At the DFT (PBEsol) level, hexagonal lithium zirconium carbide (LiZr₃C₂) [#194] shows an E_f of -0.59 eV atom⁻¹.
According to DFT (PBEsol), rhombohedral ordered HgSe₀.₈Te₀.₂ [#160] has an E_f of -0.18 eV atom⁻¹.
According to r2SCAN meta-GGA, tetragonal gold silver phosphide (Au₅AgP) [#123] has an E_f of 0.08 eV atom⁻¹.
At the SOGGA level, NiAgCu5 [R3m] (remark: doubtful: it includes the strain energy of another functional's geometry) shows an E_f of 0.09 eV atom⁻¹.
At the r2SCAN meta-GGA level, rhombohedral ordered Mg₀.₂Cd₀.₈Te [#160] shows an E_f of -0.66 eV atom⁻¹.
According to SCAN, orthorhombic Ru₃PtNi₂ intermetallic [#65] (remark: doubtful: it includes the strain energy of another functional's geometry) has an E_f of 0.15 eV atom⁻¹.
According to PET-MAD-S 1.6 (machine-learned potential), tetragonal W₄SiC [#124] has an E_f of 0.11 eV atom⁻¹.
According to DFT-LDA, tetragonal WRu₈ intermetallic [#139] has an E_f of 0.10 eV atom⁻¹.
At the MACE-MPA-0 (machine-learned potential) level, cubic NaBaZnBi intermetallic [#216] shows an E_f of -0.42 eV atom⁻¹.
At the MS0 level, monoclinic Ag₆AsPS₈ [#6] (remark: doubtful: it includes the strain energy of another functional's geometry) shows an E_f of -0.13 eV atom⁻¹.
According to MACE-MPA-0 (machine-learned potential), KLaTi2O6 [Amm2] has an E_f of -3.20 eV atom⁻¹.
According to AM05, ZnTe [P63/mmc] has an E_f of -0.13 eV atom⁻¹. When ZnTe (F-43m) is measured, the formation enthalpy is -119.2 kJ/mol (experimental value from handbooks).